Calculated properties

Co in Fm-3m by PBE => lattice parameter a 3.523 Å, mass density 8.955 g/cm^3, mean NN distance 2.491 Å, minimum distance from Co to its nearest neighbors 2.491 Å, d_max from Co to its first coordination shell 2.491 Å [observed: a = 3.548 Å (β, fcc, in vacuo), density = 8.7 g/cm³ (β, 293 K)]
CrAgSSe in R3m, rhombohedral by PBEsol => lattice parameter a 3.582 Å, lattice parameter c 20.36 Å, mass density 5.965 g/cm^3, mean NN distance 2.415 Å, minimum distance from Ag to its nearest neighbors 2.384 Å, d_max from Ag to its first coordination shell 2.384 Å
SrPbSn2O6 in Amm2, -1.5% uniaxial strain along [010] by PBE => lattice parameter a 4.216 Å, lattice constant b 8.089 Å, lattice parameter c 8.148 Å, mass density 7.508 g/cm^3, mean NN distance 2.172 Å, minimum distance from Sn to its nearest neighbors 2.039 Å
YBa2Cu3O7 in Pmmm by PBEsol => lattice parameter a 3.805 Å, lattice constant b 3.871 Å, lattice parameter c 11.54 Å, mass density 6.507 g/cm^3, mean NN distance 2.074 Å, minimum distance from Ba to its nearest neighbors 2.725 Å [observed: a = 3.816, b = 3.882, c = 11.655 Å (diffraction, on the paper's own axes), density = 6.4 g/cm³ (single crystal)]
ordered In0.5Ga0.5Se0.5Te0.5 in C2, monoclinic by PBE => lattice parameter a 10.71 Å, lattice constant b 8.462 Å, lattice parameter c 6.772 Å, mass density 5.353 g/cm^3, mean NN distance 2.723 Å, conventional-cell β 127.8 °
Fe2LaSi2 in I4/mmm, tetragonal by PBE => lattice parameter a 4.062 Å, lattice parameter c 9.950 Å, mass density 6.206 g/cm^3, mean NN distance 2.474 Å [observed: a = 4.042, c = 10.14 Å (X-ray diffraction)]
LuAg in Pm-3m by PBE => lattice parameter a 3.562 Å, mass density 10.39 g/cm^3, mean NN distance 3.085 Å [observed: a = 3.54 Å (CsCl type, 298 K)]
α-Ge by PBEsol => lattice parameter a 5.676 Å, mass density 5.277 g/cm^3, mean NN distance 2.458 Å [observed: a = 5.657 Å (diamond), density = 5.32 g/cm³ (diamond, 298 K)]
ZnV2O6 in C2, +0.8% biaxial strain in the (001) plane by PBE (remark: doubtful: this method may have relaxed the cell to another structure than the given one) => lattice parameter a 10.32 Å, lattice constant b 3.685 Å, lattice parameter c 6.846 Å, mass density 3.361 g/cm^3, mean NN distance 1.751 Å, minimum distance from Zn to its nearest neighbors 1.950 Å
zinc-blende HfC in F-43m, +2.4% uniaxial strain along [111] by PBEsol => lattice parameter a 5.008 Å, mass density 10.08 g/cm^3, mean NN distance 2.164 Å, minimum distance from Hf to its nearest neighbors 2.164 Å, d_max from Hf to its first coordination shell 2.184 Å, mean strain normal to the load axis -0.812 % [observed: unstrained HfC (fcc, Fm-3m): density = 12.67 g/cm³]
AlGaNAs in P3m1, trigonal by PBE => lattice parameter a 3.619 Å, lattice parameter c 6.035 Å, mass density 4.503 g/cm^3, mean NN distance 2.077 Å
CuPt-ordered InAs0.5Sb0.5 by PBE => lattice parameter a 4.536 Å, lattice parameter c 22.24 Å, mass density 5.359 g/cm^3, mean NN distance 2.730 Å
CsCl-type AlCo by PBE => lattice parameter a 2.851 Å, mass density 6.155 g/cm^3, mean NN distance 2.469 Å, minimum distance from Al to its nearest neighbors 2.469 Å, d_max from Al to its first coordination shell 2.469 Å [observed: a = 2.86 Å, density = 6.1 g/cm³]
Pt3Zn3Si2 in Pmmm, orthorhombic, at p = 12 GPa by PBEsol => lattice parameter a 3.837 Å, lattice constant b 3.919 Å, lattice parameter c 6.999 Å, mass density 13.21 g/cm^3, mean NN distance 2.583 Å, minimum distance from Si to its nearest neighbors 2.575 Å
dhcp Al in P63/mmc, hexagonal, (0001) biaxial strain, ε = +1% by PBEsol => lattice parameter a 2.865 Å, lattice parameter c 9.286 Å, mass density 2.715 g/cm^3, mean NN distance 2.850 Å, minimum distance from Al to its nearest neighbors 2.850 Å, d_max from Al to its first coordination shell 2.865 Å [observed: unstrained Al (phase not stated): density = 2.7 g/cm³ (293 K, cubic)]
Mo2SSe2Te in P3m1 by PBE+D3(BJ) => lattice parameter a 3.293 Å, lattice parameter c 12.80 Å, mass density 7.035 g/cm^3, mean NN distance 2.520 Å
WFe2B3 in Amm2 by PBE => lattice parameter a 8.891 Å, lattice constant b 3.058 Å, lattice parameter c 7.938 Å, mass density 10.10 g/cm^3, mean NN distance 1.998 Å
ordered Sn0.5Ge0.25Si0.25 in Cm, monoclinic, -0.8% uniaxial strain parallel to [100] by PBE => lattice parameter a 22.24 Å, lattice constant b 4.334 Å, lattice parameter c 7.119 Å, mass density 4.911 g/cm^3, mean NN distance 2.549 Å, minimum distance from Si to its nearest neighbors 2.357 Å
BiSb in R3m, rhombohedral by LDA => lattice parameter a 4.395 Å, lattice parameter c 11.23 Å, mass density 8.766 g/cm^3, mean NN distance 2.977 Å, minimum distance from Bi to its nearest neighbors 2.977 Å, d_max from Bi to its first coordination shell 3.351 Å [observed: BiSb (R-3m): density = 8.392 g/cm³ (284.15 K, specific gravity of Bi-Sb alloy)]
HfZrW4 in F-43m by PBE => lattice parameter a 7.638 Å, mass density 14.98 g/cm^3, mean NN distance 2.855 Å, minimum distance from W to its nearest neighbors 2.700 Å, d_max from W to its first coordination shell 2.701 Å
Bi2WO6 in Aea2 by PBEsol => lattice parameter a 5.472 Å, lattice constant b 16.48 Å, lattice parameter c 5.475 Å, mass density 9.387 g/cm^3, mean NN distance 1.997 Å, minimum distance from W to its nearest neighbors 1.803 Å [observed: Bi2WO6 (Aea2): a = 5.461 Å (nanostructure, powder XRD, on the paper's own axes); Bi2WO6 (Pca21): density = 9.5 g/cm³]
Ti2ZrPb3O9 in P4mm, tetragonal, +0.5% uniaxial strain parallel to [001] by LDA => lattice parameter a 3.923 Å, lattice parameter c 12.43 Å, mass density 8.271 g/cm^3, mean NN distance 2.035 Å, minimum distance from O to its nearest neighbors 1.770 Å, d_max from O to its first coordination shell 2.190 Å
Hf3Ge3N8 in R-3m, rhombohedral by r²SCAN => lattice parameter a 6.166 Å, lattice parameter c 14.93 Å, mass density 8.770 g/cm^3, mean NN distance 1.974 Å
SnCdO2 in P4mm, tetragonal by PBE+D3(BJ) => lattice parameter a 3.935 Å, lattice parameter c 4.352 Å, mass density 6.483 g/cm^3, mean NN distance 2.207 Å
Ni3Pt2Co in Cm, monoclinic, (100) biaxial strain, ε = +2.4% by PBEsol => lattice parameter a 10.76 Å, lattice constant b 2.698 Å, lattice parameter c 5.265 Å, mass density 13.96 g/cm^3, mean NN distance 2.518 Å, minimum distance from Pt to its nearest neighbors 2.518 Å
Al2Ga3InN6 in Pm, monoclinic, +2% uniaxial strain parallel to [010] by r²SCAN => lattice parameter a 5.523 Å, lattice constant b 3.271 Å, lattice parameter c 7.863 Å, mass density 5.400 g/cm^3, mean NN distance 1.927 Å, minimum distance from Al to its nearest neighbors 1.884 Å
HgZnS2 in P3m1 by PBEsol => lattice parameter a 3.948 Å, lattice parameter c 6.579 Å, mass density 6.172 g/cm^3, mean NN distance 2.378 Å, minimum distance from Zn to its nearest neighbors 2.311 Å, d_max from Zn to its first coordination shell 2.382 Å
CoNb2B2 in P4/mnc, tetragonal by PBE => lattice parameter a 5.843 Å, lattice parameter c 6.683 Å
AlTi in P-6m2, hexagonal, (0001) biaxial strain, ε = +1% by PBE => lattice parameter a 2.908 Å, lattice parameter c 4.616 Å, mass density 3.676 g/cm^3, mean NN distance 2.854 Å, minimum distance from Al to its nearest neighbors 2.854 Å, d_max from Al to its first coordination shell 2.908 Å [observed: unstrained AlTi (γ, P4/mmm): density = 3.83 g/cm³]
rhombohedral FeBiO3, +1.6% uniaxial strain parallel to [0001] by PBE (remark: not the ground state) => lattice parameter a 5.565 Å, lattice parameter c 14.07 Å, mass density 8.260 g/cm^3, mean NN distance 2.056 Å, minimum distance from O to its nearest neighbors 1.984 Å, d_max from O to its first coordination shell 2.078 Å [observed: unstrained FeBiO3 (R3c): density = 8.39 g/cm³ (polycrystal, X-ray); unstrained FeBiO3 (rhombohedrally distorted perovskite, R3c): a = 5.571, c = 13.858 Å (single crystal, hexagonal setting, single-crystal diffraction)]
NaH4BO4 in P21/c, at 0.5 GPa by PBE+D3(BJ) => lattice parameter a 6.113 Å, lattice constant b 10.18 Å, lattice parameter c 5.881 Å, mass density 2.006 g/cm^3, mean NN distance 1.168 Å, minimum distance from Na to its nearest neighbors 2.282 Å [observed: NaH4BO4 (P21/c): a = 6.143 Å (X-ray diffraction, on the paper's own axes); NaH4BO4 (triclinic, P-1) at ambient pressure: density = 1.905 g/cm³ (298 K)]
Li4Cl3Br in C2/m, -2.4% biaxial strain in the (010) plane by PBEsol => lattice parameter a 11.79 Å, lattice constant b 3.700 Å, lattice parameter c 6.169 Å, mass density 2.683 g/cm^3, mean NN distance 2.484 Å, minimum distance from Li to its nearest neighbors 2.442 Å